Simulation summary

Calculations on LaSb2O6 in P-31m, trigonal with r2SCAN yield an average volume per atom of 14.8 Å³ per atom. With r2SCAN, we obtain for Ca8Ir2Pd in Cm, monoclinic an average volume per atom of 29.1 Å³ per atom. Calculations on Ca2MnN3 in P-1, triclinic with r2SCAN yield an average volume per atom of 13.4 Å³ per atom. With r2SCAN, we obtain for TlGdBeF6 in P21/m, monoclinic an average volume per atom of 14.2 Å³ per atom. Calculations on TlLaTeS in R-3m with r2SCAN+rVV10 yield an average volume per atom of 33.2 Å³ per atom. With r2SCAN+rVV10, we obtain for C4H10Cu2I2N2 in C2/c, monoclinic an average volume per atom of 11.4 Å³ per atom. As measured, C4H10Cu2I2N2 (C2/c) has a volume of 12.18 Å³/atom (293 K, diffraction). With r2SCAN+rVV10, we obtain for C20H10La2O18 in P-1 an average volume per atom of 10.8 Å³ per atom. Calculations on Cs2H3AsSeO8 in P-1, triclinic with r2SCAN yield an average volume per atom of 17.0 Å³ per atom. With r2SCAN+rVV10, we obtain for TaMoSb in P4/nmm, tetragonal an average volume per atom of 19.8 Å³ per atom. Calculations on TaCo3 in R-3m, rhombohedral with r2SCAN yield an average volume per atom of 11.8 Å³ per atom. When TaCo3 (R-3m) is measured, the volume is 12.21 Å³/atom (diffraction). With r2SCAN, we obtain for La11Ru12C18 in I-43m, cubic an average volume per atom of 16.1 Å³ per atom. Calculations on Rb6AuBr5 in C2/m with r2SCAN+rVV10 yield an average volume per atom of 40.2 Å³ per atom.